[PBEsol] tetragonal IrRhTi₄ (110) surface (P4/mmm, no. 123), 8.6 Å film: surface energy σ = 2.37 J/m^2
[r²SCAN+D3(BJ)-ATM] SrGa2O4 (Fd-3m): volume = 12.5 A^3/atom; vs observed: SrGa2O4 (P21/c): volume = 14.42 Å³/atom (diffraction)
[PBEsol] Ga2Al3As5 (Cm), (010) surface, 4.0 Å film: CBM depth below vacuum = 3.78 eV
[r2SCAN] tetragonal C₄NbTa₂Ti (P4/mmm, no. 123), Nb_Ti[0], 32-atom cell, from the pure elements: E_f = 0.96 eV
[PBEsol] rhombohedral F₆MoZn (11-20) surface (R-3, no. 148), 5.2 Å film: CBM depth below vacuum = 4.73 eV
[LDA+SOC] Fe2NiGa (I4/mmm), (100) surface, 3.5 Å film: density of states within about 0.2 eV of the Fermi energy = 1.082 states/eV per atom, highest spin moment of any atom = 2.379 μB, magnitude of the largest atomic orbital magnetic moment = 0.060 μB
[r2SCAN] rhombohedral Fe₅Ni₃ (R3m, no. 160), Mo_Fe (site 2 of 5), 5% Mo (remark: doubtful): density of states within about 0.4 eV of the Fermi energy = 0.870 states/eV per atom, degree of spin polarisation around EF = -59.86 %, M_tot per cell = 59.8 μB, highest spin moment of any atom = 2.957 μB
[r2SCAN] tetragonal ordered SrPd₂In₁.₅Ga₀.₅ (P-4m2, no. 115), K_Sr, 1 in 8: substitutional energy = 1.49 eV
[r²SCAN+SOC] monoclinic Al₃Ga₈ (100) surface (C2/m, no. 12), 4.3 Å film (remark: doubtful: it includes the strain energy of another functional's geometry): surface energy σ = 0.67 J/m^2
[r²SCAN+D3(BJ)] trigonal S₃SnTeZr (P3m1, no. 156), V_S[0] (site 2 of 3), 24-atom cell: mean outward displacement of first-shell atoms from the defect site = 0.033 Å, maximum host-atom displacement = 0.652 Å
[PET-OMat-S (machine-learned potential)] tetragonal HfN₂Zn (I-42d, no. 122), Zn_Hf[0], 32-atom cell, from the pure elements: E_f = 6.40 eV
[PBEsol] LaMn2SiN (Cmcm), Bi substituting for Mn, 1 in 12 (remark: not the ground state; doubtful): substitutional energy = 2.03 eV
[r2SCAN] monoclinic Ag₈MgSn₂ (110) surface (C2/m, no. 12), 3.9 Å film: ⟨dNN⟩ = 2.759 Å, geometric slab thickness excluding atomic radii = 3.374 Å, shortest nearest-neighbor distance = 2.738 Å
[r²SCAN+rVV10] MgRuCoGe (F-43m), (110) surface, 6.3 Å film (remark: doubtful: the cells may be in different spin or electronic states, so their differences needn't come from the stated change): density of states within about 0.2 eV of the Fermi energy = 0.555 states/eV per atom
[HISS] Ti3Pt2PdZn2Al (Amm2), (010) surface, 12.8 Å film: work function Φ = 4.54 eV
[PET-OMat-S (machine-learned potential)] monoclinic ordered Sn₀.₁₂₅Ge₀.₈₁₂₅Si₀.₀₆₂₅ (Cm, no. 8), Geᵢ[0], 32-atom cell, from the pure elements: E_f = 2.61 eV